[HSE06] Al4GaSb5 (Imm2): highest zone-centre vibrational wavenumber from HSE06, excluding the LO shift = 327 1/cm, Raman scattering efficiency of the strongest peak in the 150–450 cm⁻¹ range (HSE06) = 550.1 10⁻⁹ per cm and steradian, total Raman scattering efficiency in the 150–450 cm⁻¹ range (HSE06, LO modes excluded) = 2910.2 10⁻⁹ per cm and steradian, fraction of the full spectrum's integrated Raman intensity due to the strongest line from 150 to 450 cm⁻¹, calculated with HSE06 = 17 %, HSE06 phonon frequency ω of the strongest Raman-active mode with 150 < ω < 450 cm⁻¹ = 319 1/cm
[Boltzmann equation in r2SCAN+rVV10, with Cd's mass set to 200.6] MgCd3Se4 (P-43m), temperature: 300, mass of: Cd, mass: 200.6: average lattice thermal conductivity at room temperature (BTE, r2SCAN) with the atomic mass of one element changed = 4.01 W/(m·K), lattice thermal conductivity along the most conductive direction at room temperature (BTE, r2SCAN, atomic mass of one element changed) = 4.01 W/(m·K), smallest principal component of the lattice thermal conductivity tensor at room temperature from the Boltzmann transport equation with r²SCAN and a modified mass for one element = 4.01 W/(m·K), ratio of κph along the most conductive direction to that along the least conductive at room temperature with one element assigned a different mass (Boltzmann transport, r²SCAN meta-GGA) = 1.00, isotopically pure average lattice thermal conductivity at room temperature (r2SCAN, BTE, one element's mass changed) = 4.09 W/(m·K), mean relative phonon linewidth at room temperature (BTE, r2SCAN, one element's mass changed) = 2.20 %
[rev-vdW-DF2] SbSeTh (P4/nmm): V/N = 26.6 Å3/atom
[r2SCAN+rVV10] BaCu2SnSe4 (BCTSe) (Ama2): largest longitudinal-mode acousto-optic figure of merit = 56.90 10⁻¹⁵ s³/kg, Brillouin figure (n⁷p²/ρv)_max = 1979.7 10⁻⁹ m² s/kg, pressure dependence of the mean index of refraction d⟨n⟩/dP = 7.50 10⁻³ per GPa, maximum stress-optic coefficient = 36.7 per TPa
[r²SCAN] CuMnRbS2 (Cmme): ρ_calc = 4.16 g/cm^3, formation energy with respect to competing phases = 6 meV per atom, atomization energy per atom = 3.79 eV per atom
[Boltzmann equation in r2SCAN] Y2O2Se (P-3m1): relative coherence contribution to the lattice thermal conductivity at room temperature (BTE, r2SCAN) = 0.81 %, ratio of κL in the most conductive direction to that in the least conductive at room temperature (Boltzmann transport, r²SCAN) = 1.16, smallest eigenvalue of the κL tensor at room temperature (r2SCAN-BTE) = 13.60 W/(m·K), mean fractional phonon linewidth at room temperature from r²SCAN Boltzmann transport calculations = 1.15 %, average lattice thermal conductivity at room temperature (r2SCAN) = 15.04 W/(m·K)
[r²SCAN] SiZr3 (P42/n): bulk modulus K = 117 GPa
[r²SCAN] BaCdRh (C2/m): modulus of elasticity in shear = 18 GPa, E = 46 GPa
[r2SCAN+U] Bi2FeO6 (P321): V/N = 12.9 Å3/atom
[r2SCAN+rVV10] (112) FeMn3 surface (Immm): work function Φ = 4.73 eV
[r²SCAN] (001) CuAl2-type dichromium boride surface, spin polarisation off: E_surf = 3.85 J m⁻²
[r2SCAN+rVV10] AlLiSe4Sn (I-4): modulus of elasticity in shear = 16 GPa, E = 40 GPa
[r2SCAN+U with independent particles and HSE06's gap, at long wavelengths] Fe2O5P (C2/c), gap: HSE06, wavelength: 589, thickness: 200: static refractive index in the independent-particle approximation = 2.49, zero-frequency birefringence at the independent-particle level = 0.787
[r²SCAN] RhSiZr4 (I422): bulk modulus K = 132 GPa
[r2SCAN+rVV10] PdSn2 (I41/acd): bulk modulus K = 98 GPa
[r2SCAN+rVV10] BaIBr (Pnma): bulk modulus K = 30 GPa
[HSE06] zinc-blende BeSe (F-43m): calculated smallest direct gap = 5.38 eV; vs lab value: smallest direct gap 5.5 eV (zincblende, direct gap at zone centre)
[r2SCAN, with independent particles] FeGe (C2/m): film extinction coefficient at 365 nm = 2.14, 365 nm refractive index (RI) of the film = 2.59
[r²SCAN] (011) As3Ni4Sn surface (Imm2), spin polarisation off: E_surf = 0.92 J m⁻²
[r2SCANh] CsBe2(BO3)F2 (CBBF) (R32): formation energy per atom = -3.07 eV per atom
[r²SCAN] CrB-type scandium monosilicide (Cmcm), wavelength: 190, thickness: 10: lowest of the three principal plasma energies = 2.37 eV, middle principal plasma frequency normalised by the highest = 0.50, reflectivity at 190 nm = 50 %, −Re(ε)/Im(ε) at a wavelength of 190 nm = 0.39, color coordinate L* = 71, red–green coordinate a* = 0.00
[r²SCAN] S2Sc3Te2 (R-3m): magnetization M = 0.00 μB/atom
[r2SCAN+rVV10] O2Ta3 (Aem2): visible light transmission (VLT) at 10 nm film thickness = 22 %, −Re(ε)/Im(ε) at a wavelength of 1064 nm = 0.00, reflectivity at 1064 nm = 48 %, polarization-dependent reflectance difference (1064 nm) = 1 points
[RPBE] CaHgO2 (R-3m), compare: mixture: volume V from the Hammer–Hansen–Nørskov functional (RPBE) = 18.80 Å3/atom, ΔEf (RPBE) = -1.583 eV per atom
[Boltzmann equation in r2SCAN+rVV10] zinc-blende CdSe (F-43m): relative coherence contribution to the lattice thermal conductivity at room temperature (BTE, r2SCAN) = 2.07 %, ratio of κL in the most conductive direction to that in the least conductive at room temperature (Boltzmann transport, r²SCAN) = 1.00, smallest eigenvalue of the κL tensor at room temperature (r2SCAN-BTE) = 7.13 W/(m·K), mean fractional phonon linewidth at room temperature from r²SCAN Boltzmann transport calculations = 2.56 %, isotropically averaged lattice contribution to the thermal conductivity at room temperature (vdW-corrected r2SCAN) = 7.13 W/(m·K); vs lab value: CdSe (P63mc): thermal conductivity 7.2 W/(m K) (polycrystal, 295 K, less the electrons' part, laser flash)
[HSE06] Ba2O8Pb3 (C2/m): calculated band gap = 2.45 eV
[HSE06] In4AsP3 (P-43m): calculated smallest direct gap = 1.09 eV, calculated Eg (with SOC) = 1.03 eV, ρ_calc = 4.94 g/cm^3, formation energy with respect to competing phases = 5 meV per atom
[HSE06] ZrSe3 (zirconium triselenide) (P21/m): calculated band gap = 0.69 eV; vs lab value: optical gap 1.2 eV (ZrSe3 type, optical absorption)
[r2SCAN+U] BaMn2O(AsO4)2 (C2): r2SCAN+U BTE phonon MFP at 50% thermal conductivity accumulation at room temperature = 21.4 nm, four-phonon scattering fraction for heat-carrying modes at room temperature from the Boltzmann transport equation with r2SCAN+U = 7.2 %
[r²SCAN] Cu2CdSiS4 (I-42m): bulk modulus K = 82 GPa
[HSE06] Ba(OH)I (Pnma): calculated smallest direct gap = 5.17 eV
[r²SCAN] (110) full-Heusler AlMnNi2 surface: work function Φ = 4.71 eV